{"formula": "tetragonal Li2AlBO4", "sg": "I-4", "xc": "r2SCAN+U", "V/N [Å³/atom]": 9, "measured": "Li2AlBO4 (P21/c): volume = 10.18 Å³/atom (293 K, diffraction)"}
{"formula": "trigonal Rb3NiO2", "sg": "P3121", "xc": "r2SCAN", "V/N [Å³/atom]": 24}
{"formula": "TiMn2Pt3Sb3", "sg": "Imm2", "xc": "r2SCAN+rVV10", "V/N [Å³/atom]": 20}
{"formula": "triclinic Cs3Na2Os2O11", "sg": "P1", "xc": "r2SCAN", "V/N [Å³/atom]": 19}
{"formula": "orthorhombic CuGe2N3", "sg": "Imm2", "xc": "r2SCAN", "V/N [Å³/atom]": 11}
{"formula": "BaCeO3", "sg": "Pnma", "xc": "r2SCAN", "V/N [Å³/atom]": 17, "measured": "volume = 17.01 Å³/atom (diffraction)"}
{"formula": "hexagonal RbBeP", "sg": "P63/mmc", "xc": "r2SCAN+rVV10", "V/N [Å³/atom]": 22}
{"formula": "orthorhombic YbLuGa4", "sg": "Pmmn", "xc": "r2SCAN", "V/N [Å³/atom]": 19}
{"formula": "hexagonal MnFeGe", "xc": "PBE", "V/N [Å³/atom]": 13}
{"formula": "NaScS2", "sg": "R-3m", "xc": "HSE06", "V/N [Å³/atom]": 20}
{"formula": "trigonal NaSrBiO3", "sg": "P31", "xc": "r2SCAN+rVV10", "V/N [Å³/atom]": 16}
{"formula": "orthorhombic Li2VF4", "sg": "Imma", "xc": "r2SCAN+U", "V/N [Å³/atom]": 11}